Calculated properties

hexagonal GaS, atomically thin sheet, 1 ML / r²SCAN+D3(BJ) / VBM depth below vacuum: 6.60 eV [experimental value: GaS (P63/mmc): ionisation energy = 6.5 eV]
cubic scandium titanium nitride Sc₃TiN₄ in Pm3̄m, no. 221 / PBEsol / formation enthalpy: -2.05 eV/atom
hexagonal CrMo₃C₂N₂(112̄0) in P6̄m2, no. 187, d_slab = 5.6 Å / LDA (remark: doubtful) / mean density of states in a window of roughly ±0.2 eV centred on EF: 0.781 states/eV per atom
ferroelectric LiTaO₃ in R3c, no. 161 / PET-MAD-S 1.6 (machine-learned potential) / atomic volume: 10.5 Å3/atom [experimental value: volume = 10.56 Å³/atom (diffraction)]
w-InN(112̄0), d_slab = 5.3 Å / RPBE / VBM depth below vacuum: 5.03 eV
rhombohedral GaAlAsBi(112̄0) in R3m, no. 160, d_slab = 8.4 Å / LDA / conduction band minimum below the vacuum level: 4.11 eV
hexagonal sodium beryllium arsenide NaBeAs in P6₃/mmc, no. 194 / PET-OMat-S (machine-learned potential) / atomic volume: 19.2 Å3/atom [experimental value: volume = 18.85 Å³/atom (diffraction)]
orthorhombic LiCH₃S₃ in Pna2₁, no. 33, neutral vacancy on the C sublattice (V_C), supercell size: 64 atoms / PBE+D3(BJ) (remark: doubtful: the result may have an error that comes from the set-up or the analysis) / mean outward NN displacement Δr around the defect: -1.014 Å
Nb₂CAs MAX phase, neutral vacancy on the C sublattice (V_C), 32 atoms per supercell, pure elements as reference / MACE-MPA-0 (machine-learned potential) / formation energy: 1.41 eV
zinc-blende CuCl in F-43m, (110) surface, 5.6 Å film / PET-MAD-S 1.6 (machine-learned potential) / specific surface energy: 0.02 J/m²
rhombohedral ordered InAl₀.₅Ga₀.₅O₃ in R3, no. 146 / PBEsol / calculated band gap Eg: 2.15 eV
monoclinic ordered Hf₀.₂₅Zr₀.₂₅Ti₀.₅O₂ in Cm, no. 8, neutral vacancy on the O sublattice (V_O) (site 2 of 8), 36 atoms per supercell, pure elements as reference / vdW-DF-cx (remark: doubtful: it includes the strain energy of another functional's geometry) / formation energy: 6.04 eV
LaYAl2O6 in R32, neutral O vacancy (5-fold site), 40-atom cell / PBE / calculated largest gap near EF: 2.232 eV / calculated E_LUMO − E_HOMO: 1.798 eV
cubic tin lead sulfide Sn₃PbS₄ in Pm3̄m, no. 221 / PET-OMat-S (machine-learned potential) / isotropic shear modulus μ (Hill approximation): 25.61 GPa / Hill Young's modulus EH: 66.49 GPa / second-order elastic constant C11: 129.9 GPa / second-order elastic constant C12: 17.30 GPa / second-order elastic constant C44: 14.16 GPa / Poisson's ratio (Hill): 0.298
tetragonal ordered Hf₀.₇₅Ti₀.₂₅N in I4/mmm, no. 139 / LDA / mean density of states in a window of roughly ±0.4 eV centred on EF: 0.376 states/eV per atom
hexagonal Sb₂Ge₃O₉ in P6₃/m, no. 176, atomically thin sheet, 2-layer / r²SCAN+D3(BJ) / VBM depth below vacuum: 5.88 eV
NiCu2Au in P2/m / PBE+SOC / mean density of states in a window of roughly ±0.4 eV centred on EF: 0.599 states/eV per atom
rhombohedral AlB₃P₂As₂(112̄0) in R3m, no. 160, d_slab = 8.5 Å / LDA / ⟨dNN⟩: 1.998 Å / separation of the film's two opposite outermost atomic planes: 8.025 Å / shortest interatomic distance: 1.887 Å
cubic W in Im3̄m, no. 229, neutral W self-interstitial (Wᵢ), 32 atoms per supercell, pure elements as reference / EAM (force field) / formation energy: 12.94 eV
orthorhombic Ag₃PS₄(100) in Pmn2₁, no. 31, d_slab = 15.1 Å / PBE+D3(BJ) (remark: doubtful: it includes the strain energy of another functional's geometry) / specific surface energy: 0.48 J/m²
orthorhombic CaBi₂ intermetallic in Cmcm, no. 63, (001) face, d_slab = 11.3 Å / PBE (remark: doubtful: it includes the strain energy of another functional's geometry) / specific surface energy: 0.50 J/m²
InGaAl4N6 in Cm / rSCAN (remark: doubtful: it includes the strain energy of another functional's geometry) / formation enthalpy: -1.23 eV/atom
Pb2HfTiO6 in P4mm / SevenNet-l3i5 (machine-learned potential) / formation enthalpy: -2.44 eV/atom
MgCdSTe in P3m1, (11-20) surface, 4.3 Å film / HSE06@PBE / calculated band gap Eg: 3.49 eV
orthorhombic Li₂SiO₃ in Cmc2₁, no. 36, neutral vacancy on the Li sublattice (V_Li), 48 atoms per supercell, pure elements as reference / SevenNet-0 (machine-learned potential) / formation energy: 4.68 eV
hexagonal CoAg intermetallic in P6̄m2, no. 187, (112̄0) face, d_slab = 5.3 Å / MACE-MPA-0 (machine-learned potential) / specific surface energy: 0.93 J/m²
monoclinic InSe in C2/m, no. 12, atomically thin sheet, 1 ML / LDA / conduction band minimum below the vacuum level: 3.91 eV [experimental value: InSe (layered, R3m): electron affinity = 4.45 eV (few layers)]
hexagonal yttrium lutetium chloride YLuCl₆ in P6̄, no. 174 / PBEsol (remark: doubtful: it relaxed to a cell whose proportions differ from the given one's by over 8%) / calculated largest gap near EF: 3.873 eV / calculated E_LUMO − E_HOMO: 3.873 eV
tetragonal hafnium titanium niobium nitride HfTiNbN₃(110) in I4mm, no. 107, d_slab = 8.7 Å / RPBE (remark: doubtful: it includes the strain energy of another functional's geometry) / specific surface energy: 1.01 J/m²
Ge₃H, atomically thin sheet, fluorine replacing the outermost hydrogen / LDA / WF: 7.29 eV
NbSiC2 in Cm / PBE / formation enthalpy: 0.02 eV/atom
D022 VNi₃(100) in I4/mmm, no. 139, d_slab = 7.1 Å / WC / WF: 4.34 eV